First-principles data

InNbO4 (No. 13) was studied in HSE06, where its average volume per atom equals 12.0 Å3/atom. Experimentally, InNbO4 (P2/c) has a volume of 11.96 Å³/atom (diffraction).
ordered Hf0.25Zr0.75O2 (No. 115) was studied in r2SCAN, where its formation enthalpy equals -3.80 eV atom⁻¹.
Pd5Zn4Al (No. 123) was studied in PET-OMAD-S (machine-learned potential), where its second-order elastic constant C11 equals 144.3 GPa, its second-order elastic constant C12 equals 165.4 GPa, its second-order elastic constant C13 equals 141.3 GPa, its second-order elastic constant C33 equals 188.7 GPa and its second-order elastic constant C44 equals 79.64 GPa.
Within r2SCAN, CoPdSi (P4/nmm) is found to have an average volume per atom of 12.5 Å3/atom.
Within HSE06, B2 CoSi (magnetic moments reversed on every other (110) plane) is found to have a total magnetic moment per atom of 0.00 μ_B/atom.
Fe4CoIn2 (No. 166) was studied in MACE-MPA-0 (machine-learned potential), where its formation enthalpy equals 0.15 eV atom⁻¹.
Within r2SCAN, Cu2HgTiSe2Te2 (No. 5) (remark: doubtful: the gap is so narrow that the bands may be inverted) is found to have an effective mass of electrons of 0.69 m0.
TiTaS2Te2 (P3m1) (on the lattice of ZrTaS2Te2) was studied in LDA, where its DOS within ~0.2 eV of E_F equals 0.641 states/eV per atom.
NaLiZnS2 (No. 156) (+1.5% (0001) biaxial strain, out-of-plane dimension fixed) was studied in HSE06, where its calculated minimum vertical band gap equals 2.901 eV and its directional harmonic mean hole mass ⟨1/m_h*⟩⁻¹ equals 0.758 m0. Experimentally, unstrained NaLiZnS2 (alloy, P-3m1) has a band gap of 3.41 eV (UV-Vis transmission).
ordered Ir2Si0.5Ge0.5 (No. 31) (sheared by +1.8% between the [100] and [001] axes) was studied in HSE06, where its DOS within ~0.4 eV of E_F equals 0.345 states/eV per atom, its elastic strain energy equals 1.666 meV atom⁻¹ and its shear stress equals 2.200 GPa.
Within PBEsol, CdZn3O4 (P-4m2) (-1.5% biaxial strain in the (001) plane) is found to have an elastic strain energy of 1.578 meV atom⁻¹ and an avg. in-plane stress (+ = tension) of -1.271 GPa.
YAuGa (No. 12) was studied in PBEsol, where its formation enthalpy equals -0.86 eV atom⁻¹.